First-principles data

RbAu3Se2 [P-3m1], uniaxial strain ε = +0.75% along [0001] by MACE-MPA-0 (machine-learned potential) => volume 31.8 Å3/atom [measured: unstrained RbAu3Se2 (P-3m1): volume 28.17 Å³/atom (diffraction)]